Computed values

When InN3Sc2 (space group Immm, No. 71) is calculated with RPBE, the computed smallest direct gap is 1.707 eV. Measurements on LiF (Fm-3m) find a band gap of 14.2 eV. When LiF (space group Fm-3m) is calculated with DFT (LDA), the computed smallest direct gap is 9.645 eV. Measurements on unstrained O4SnSr2 (Cmce) find an optical gap of 4.6 eV (roughly, at an unstated temperature, by optical absorption). When K2NiF4-type O4SnSr2 (space group I4/mmm, No. 139) ((110) plane strained biaxially by +0.8%) is calculated with HSE06@PBE, the computed smallest direct gap is 4.747 eV. When SZn (F-43m) at ambient pressure is measured, the band gap is 3.7 eV (295 K, optical transmission). When 15R-SZn (space group R3m, No. 160) (under an applied pressure of 3 GPa) is calculated with BLYP+U, the computed smallest direct gap is 2.957 eV. We ran DFT-PBEsol on Ba2O6PbTi (space group P4/mmm, No. 123) (under an applied pressure of 8 GPa) and found that its computed smallest direct gap is 0.846 eV. When ordered GeS0.25Te0.75 (space group Pm, No. 6) ((010) plane strained biaxially by +4.5%) is calculated with DFT (LDA) (remark: doubtful: the cells may differ in a second way, such as a distortion that only some of them made, so their differences needn't come from the stated change), the computed smallest direct gap is 0.365 eV. We ran PBE0@PBE on a sheet of Pt3TeS2Se3 (-2% biaxial strain in its plane) and found that its computed smallest direct gap is 2.631 eV. When rhombohedral Al4C3 (space group R-3m, No. 166) (-1.2% axial strain in the [1-100] direction) is calculated with DFT-PBE, the computed smallest direct gap is 1.971 eV. We ran PBE+D3(BJ) on As2Sb2Se3Te3 (space group Pm, No. 6) and found that its computed smallest direct gap is 0.336 eV. We ran rSCAN on O5TiW (space group Pmn21, No. 31) (+0.75% shear deformation between [010] and [100]) and found that its computed smallest direct gap is 1.836 eV. When Ge3SiO8 (space group C2/m) is calculated with DFT-PBEsol, the computed smallest direct gap is 2.238 eV. When BLiS2 (space group R3m, No. 160) (under an applied pressure of 8 GPa) is calculated with GW (G0W0@PBE), the computed smallest direct gap is 2.680 eV. We ran DFT-PBEsol on ordered InP0.75As0.25 (space group Cm, No. 8) ((010) biaxial strain, ε∥ = +1%, ε⊥ = 0) (remark: doubtful: the gap is so narrow that the bands may be crossed or inverted) and found that its computed smallest direct gap is 0.136 eV. We ran DFT-PBE on SnGeO4 (space group Pmn21) and found that its computed smallest direct gap is 0.672 eV. When Al2GaN4Y (space group P3m1, No. 156) (at the lattice parameters of InGaAl2N4) is calculated with HSE03, the computed smallest direct gap is 3.453 eV. When a two-dimensional crystal of InSe (biaxial in-plane strain ε = +2%) is calculated with PBE0@PBE, the computed smallest direct gap is 2.390 eV. When AuO2Sb (space group R-3m, No. 166) is calculated with DFT-r2SCAN (remark: doubtful: the gap is so narrow that the bands may be crossed or inverted), the computed smallest direct gap is 1.778 eV. We ran DFT-HSE06 on AlB3P4 (space group P-43m, No. 215) (+1.5% axial strain in the [111] direction) and found that its computed smallest direct gap is 1.527 eV. When elpasolite AgCl6Cs2In (under an applied pressure of 1 GPa) is calculated with PBE0@PBE, the computed smallest direct gap is 3.099 eV. We ran HSE06@PBE on GeO6Si2 (space group C222, No. 21) (-1% axial strain in the [100] direction) and found that its computed smallest direct gap is 6.714 eV. Experiment gives N4Si3 (cubic spinel, Fd-3m) a band gap of 4.8 eV (powder, soft X-ray absorption and emission spectroscopy). When β-N4Si3 is calculated with PBE+D3(BJ), the computed smallest direct gap is 4.338 eV. We ran HSEsol on MgBi2TiO6 (space group R3) (remark: doubtful: the step to a band edge, which was taken from another method's bands, may not hold here) and found that its computed smallest direct gap is 3.879 eV. When ordered Ge0.25Si0.75O2 (space group P3, No. 143) is calculated with PBE0@PBE, the computed smallest direct gap is 7.465 eV. We ran DFT-r2SCAN on Al2NP (space group P3m1, No. 156) (under an applied pressure of 10 GPa) (remark: doubtful: the gap is so narrow that the bands may be crossed or inverted) and found that its computed smallest direct gap is 0.116 eV.